Calculated properties

When BaAg2IrF8 (space group P2/m) (+4.5% biaxial strain in the (100) plane) is calculated with SOGGA, the calculated band gap E_g is 0.0 eV.

When unstrained Ta2Si (I4/mcm) is measured, the band gap is 0 eV (metallic, no gap). When Ta₂Si (space group I4/mcm, tetragonal) (uniaxial strain ∥ [100]: -1.6%) is calculated with HISS, the calculated band gap E_g is 0.0 eV.

We ran HSE06 on In₅AlP₂As₄ (space group P4mm, tetragonal) (uniaxial strain ∥ [110]: +1%) and found that its calculated band gap E_g is 0.0 eV.

As measured, HgO (Pnma) has a band gap of 1.9 eV (powder). We ran LDA on HgO (space group P6₃mc, hexagonal) (remark: doubtful) and found that its calculated band gap E_g is 0.0 eV.

We ran B1WC on AsCl₃ (space group R-3, rhombohedral) (P = 6 GPa) and found that its calculated band gap E_g is 4.2 eV.

When HfMn₂Ni₉ (space group P4/mmm, tetragonal) (uniaxial strain ∥ [100]: +1.5%) is calculated with HSE06, the calculated band gap E_g is 0.0 eV.

When Ca₆Zn₂N (space group Fm-3m, cubic) is calculated with BEEF-vdW, the calculated band gap E_g is 0.0 eV.

When MnFePtNi (space group Imm2, orthorhombic) is calculated with HSE06 (remark: doubtful: it relaxed to a cell whose proportions differ from the given one's by over 8%), the calculated band gap E_g is 0.0 eV.